DFT results

cubic perovskite CsPbBr3 | LDA | harmonic mean of the directional hole effective masses 0.133 m0; vs measured: CsPbBr3 (Pnma): hole mass = 0.24 m_e (single crystal, angle-resolved photoelectron spectroscopy)
BaPdO3 (#194) | SCAN (remark: doubtful) | harmonic mean of the directional hole effective masses 2.946 m0
C8H26Al2N4 (#2), under 3 GPa | rVV10 (remark: doubtful) | harmonic mean of the directional hole effective masses 3.115 m0
FrAgSnCl2F4 (#5), -0.8% (001) biaxial strain | PBEsol (remark: doubtful) | harmonic mean of the directional hole effective masses 5.841 m0
CsIO3 (#160), -2.4% (0001) biaxial strain | mBJ | harmonic mean of the directional hole effective masses 0.901 m0
CaBrCl (#65) | rev-vdW-DF2 | harmonic mean of the directional hole effective masses 2.030 m0
Ca2ScTaO6 (#123) | mBJ (remark: doubtful) | harmonic mean of the directional hole effective masses 1.605 m0
Cs2AuH5 (I4mm), -2% biaxial strain in the (001) plane | PBEsol+D4 | harmonic mean of the directional hole effective masses 1.120 m0 | ΔE vs. the undeformed cell 0.895 meV atom⁻¹ | average in-plane normal stress (+ tensile, − compressive) -0.340 GPa
LuAsO3 (#160) | r2SCAN (remark: doubtful) | harmonic mean of the directional hole effective masses 2.590 m0
ordered ZrS1.5Se0.5 (#12) | GFN1-xTB (tight binding) | harmonic mean of the directional hole effective masses 0.637 m0
Pb2SnTi3O9 (#123), under 6 GPa | PBEsol | harmonic mean of the directional hole effective masses 0.407 m0
LiLa2FeO6 (#148), uniaxially strained by +1.5% along [0001] | LDA+U (remark: not the ground state; doubtful) | harmonic mean of the directional hole effective masses 1.278 m0
SnGeSi4 (#8) | PBEsol (remark: doubtful: the gap is so narrow that the bands may be inverted) | harmonic mean of the directional hole effective masses 0.159 m0
CAuClSe (Cmcm) | LDA | harmonic mean of the directional hole effective masses 1.287 m0
Ga6AlN2P5 (#8) | r2SCAN | harmonic mean of the directional hole effective masses 0.273 m0
Na3AlF6 (#139), under 20 GPa | r2SCAN (remark: doubtful) | harmonic mean of the directional hole effective masses 4.740 m0
AlZn2SbO6 (#146), using the ScZn2SbO6 cell parameters | TASK | harmonic mean of the directional hole effective masses 2.534 m0
PbSnTe2 (#2) | rev-vdW-DF2 | harmonic mean of the directional hole effective masses 0.137 m0; vs measured: Pb0.50Sn0.50Te (alloy): hole mass = 0.385 m_e (4.5e+20 carriers per cm³, 77 K, electric susceptibility mass, p-type, infrared reflectivity)
C2H18CdN2O12S2 (P-1) | HSE06+D3(BJ) (remark: doubtful) | harmonic mean of the directional hole effective masses 3.533 m0
LaYO3 (#187), +1.6% (0001) biaxial strain, out-of-plane dimension fixed | PBEsol | harmonic mean of the directional hole effective masses 1.617 m0 | ΔE vs. the undeformed cell 6.921 meV atom⁻¹ | average in-plane normal stress (+ tensile, − compressive) 3.444 GPa
orpiment (As2S3) | rev-vdW-DF2 | harmonic mean of the directional hole effective masses 0.757 m0
ScBiO4 (Cmmm), at 4 GPa | GLLB-SC | harmonic mean of the directional hole effective masses 1.868 m0
CaZnAsI (R-3m), +5.4% shear strain between [1-100] and [0001] | SOGGA | harmonic mean of the directional hole effective masses 0.272 m0
GeIn2Te4 (#82) | PBEsol | harmonic mean of the directional hole effective masses 0.543 m0